Task: estimate the r2SCAN result for GeSi10N12 (I-43m).
Answer: cell volume per atom 12 Å³ per atom

As measured, TaScBa2O6 (Fm-3m) has a band gap of 4.66 eV (powder, diffuse reflectance).
Task: estimate the an optimally tuned hybrid with spin-orbit coupling result for double perovskite TaScBa2O6 (Fm-3m).
Answer: theoretical energy gap 5.2 eV

Q: What does r²SCAN+rVV10 give for PtRb2As2 (Cmcm)?
A: The formation energy per atom is -0.6 eV per atom.

Task: estimate the r2SCAN result for GaAcSi (P2_13).
Answer: magnetization M 0.0 μ_B/atom

Q: What does r2SCAN give for LuYTi4Si2 (Amm2)?
A: The theoretical density is 5.47 g/cm³, the decomposition energy (negative if stable) is 23 meV atom⁻¹, the cohesive energy is 5.09 eV per atom and the electronic DOS g(E_F) is 0.69 per eV per atom.

Task: estimate the r2SCAN result for the (10-12) facet of ZnPdRa (P6_3/mmc).
Answer: surface energy per unit area 0.5 J/m²

Task: estimate the r²SCAN+rVV10 result for the (001) facet of BiPdLa (Pmmn).
Answer: work function 3.0 eV

Experimentally, AuSn (P63/mmc) has a volume of 22.35 Å³/atom (diffraction).
Q: What does r2SCAN give for delta-AuSn (P63/mmc)?
A: The cell volume per atom is 23 Å³ per atom.

Q: What does HSE06 give for TcKO4 (Pnma)?
A: The theoretical energy gap is 4.9 eV.

In the lab, ZrNI (Pmmn) shows a density of 5.31 g/cm³ (FeOCl type, X-ray density, X-ray powder diffraction).
Q: What does r²SCAN+rVV10 give for α-ZrNI?
A: The theoretical density is 5.30 g/cm³, the decomposition energy (negative if stable) is -130 meV atom⁻¹ and the cohesive energy is 5.74 eV per atom.

Q: What does the study of doping limits (r²SCAN+rVV10, against HSE06's band edges) give for rock-salt CaTe?
A: The p-type pinning energy relative to the VBM is -0.90 eV and the E_CBM − E_pin for n-type doping is -1.18 eV.

Task: estimate the drift-diffusion with HSE06 capture coefficients and PBE+U band edges corrected to HSE06 result for calcium in a 700 nm thick film of Ga17In19N36 with a doping level of 1×10^18 cm^-3.
Answer: voltage at open circuit 1.13 V

Task: estimate the r2SCAN result for Al4Ir4Ba (P4/nmm).
Answer: magnetization M 0.0 μ_B/atom

Q: What does r²SCAN, for its lowest face give for tetragonal HfH2?
A: The surface energy γ is 1.41 J/m² and the workfunction ϕ is 3.67 eV.

Q: What does r2SCAN give for Ir12Lu11Sr (P4/mmm)?
A: The cell volume per atom is 19 Å³ per atom.

Task: estimate the r²SCAN+rVV10 result for AlCuSiTe4 (I-4).
Answer: decomposition energy (negative if stable) 2 meV atom⁻¹ and cohesive energy 3.51 eV per atom

Q: What does PET-OMat, on slabs that it relaxed and DFT didn't give for Li2RhIr (P-3m1) (face: (0 0 1))?
A: The area-weighted surface energy ⟨γ⟩ from the Wulff construction (MLIP-relaxed slabs, no DFT relaxation) is 1.51 J/m², the A_hkl/A_total of the dominant {hkl} form in the Wulff construction (MLIP-only slab relaxation) is 30 %, the flatness of the equilibrium crystal shape from slabs relaxed only with a machine-learned interatomic potential is 1.26, the elongation ratio of the Wulff construction (ML-potential-relaxed slabs, no DFT relaxation) is 1, the sphericity Ψ of the Wulff construction from MLIP-relaxed slabs without DFT relaxation is 0.93 and the fraction of the equilibrium crystal shape covered by {001} facets, from slabs relaxed only with a machine-learned potential is 26 %.

Task: estimate the r2SCAN result for BaZnF4 (Cmc21).
Answer: formation energy per atom -3.4 eV per atom

Q: What does r²SCAN+rVV10 give for ThSr2C6 (C2/c)?
A: The cell volume per atom is 18 Å³ per atom.

Q: What does r2SCAN give for ordered Sr0.5Ca0.5SiN2 (I-4)?
A: The theoretical energy gap is 4.1 eV.

Q: What does DD-r²SCANH with spin-orbit coupling give for HgYCsSe3 (Cmcm)?
A: The DD-r²SCANH E_g(min. direct) − E_g(fundamental) is 0.00 eV.

Q: What does PBE give for Ni3RbS3 (Fmmm)?
A: The theoretical energy gap is 0.0 eV.

Task: estimate the DFT code (r²SCAN) result for Si, doped with 10^19.78 cm⁻³ Ga, grown at 1000 °C (remark: in holes, at the solubility limit).
Answer: common logarithm of the doping limit per cubic centimetre 20.25

Q: What does PBEsol give for ThSmNF4 (R-3m)?
A: The formation energy per atom is -3.6 eV per atom.

Q: What does PBE give for AlLiCs4O4 (I-4)?
A: The formation energy per atom is -1.7 eV per atom.

Task: estimate the r2SCAN result for HfNF (Pmmn).
Answer: formation energy per atom -2.8 eV per atom

Q: What does VASP (PBEsol) give for dissolved hydrogen in tungsten containing 20 parts per million titanium at 280 °C?
A: The migration barrier height is 0.151 eV, the binding energy at the trapping site is 0.294 eV and the log10 of the apparent diffusivity in m²/s is -8.436.

Q: What does r2SCAN give for Sn2ScSr2 (Cmcm) (remark: the magnetic order is undecided)?
A: The magnetization M is 0.2 μ_B/atom.

Q: What does r2SCAN give for ThLaB2C2 (P2/m)?
A: The theoretical density is 7.18 g/cm³, the cohesive energy is 6.75 eV per atom and the electronic DOS g(E_F) is 0.385 per eV per atom.

Q: What does r2SCAN give for Ir2Si (Fm-3m)?
A: The formation energy per atom is -0.5 eV per atom.

Task: estimate the B3LYP-D3(BJ) result for SiMe2(NCC(F)F)2, 150 °C.
Answer: transition-state energy on oxide 0.37 eV and oxide-surface reaction energy -0.84 eV

Task: estimate the HSE (33% exact exchange) with PBEsol spin-orbit shift result for CuBr with 50% CuI, doped with 10^16.35 cm⁻³ Li, grown at 225 °C with anion share 0.95.
Answer: acceptor level E_A 0.194 eV